{"formula": "Ga2AlB3N2P4", "sg": "Cm", "xc": "WC", "remark": "doubtful: it includes the strain energy of another functional's geometry", "ΔHf [eV/atom]": -0.4}
{"formula": "O3-LiCrO2", "xc": "PET-OMat-S (machine-learned potential)", "atomic volume [Å3/atom]": 9, "experiment": "volume = 8.76 Å³/atom (diffraction)"}
{"formula": "Zr3Ru2NiGa3", "sg": "P-62m", "xc": "PET-OMat-S (machine-learned potential)", "shear modulus (VRH average) [GPa]": 55.75, "Hill-averaged Young's modulus [GPa]": 148.0, "elastic constant C11 [GPa]": 205.9, "elastic constant C12 [GPa]": 104.0, "elastic constant C13 [GPa]": 117.9, "elastic constant C33 [GPa]": 195.7}
{"formula": "SrBaNH", "sg": "R3m", "xc": "HSE06", "calculated lowest direct band-gap energy E_dir [eV]": 2.724}
{"formula": "In4SbBi3", "sg": "P-43m", "xc": "PBEsol", "atomic volume [Å3/atom]": 37}
{"formula": "Mg2LaAs2", "sg": "P-3m1", "xc": "PBEsol", "intrinsic resistivity at 300 K [μΩ·cm]": 42}
{"formula": "Cs2HfCl6", "sg": "Fm-3m", "xc": "HSE06", "calculated lowest direct band-gap energy E_dir [eV]": 5.651, "experiment": "optical gap = 5.6 eV (powder, photoluminescence excitation maximum of the intrinsic 375 nm emission)"}
{"formula": "CaNi3", "sg": "R-3m", "xc": "OFR2", "atomic volume [Å3/atom]": 16}
{"formula": "Ca6Cu2AuBi3", "sg": "Immm", "xc": "r2SCAN", "ΔHf [eV/atom]": -0.7}
{"formula": "BaGaAlTe4", "sg": "P4/nbm", "xc": "r²SCAN+D3(BJ)-ATM", "remark": "without LO-TO splitting", "highest phonon wavenumber at q = 0 (without LO–TO splitting) [cm^-1]": 333}
{"formula": "SrAu2Al3", "sg": "P6/mmm", "xc": "r2SCAN", "atomic volume [Å3/atom]": 20}
{"formula": "RbRhSe2", "sg": "R3m", "xc": "PET-MAD-S 1.6+D3(BJ) (machine-learned potential)", "ΔHf [eV/atom]": -0.9}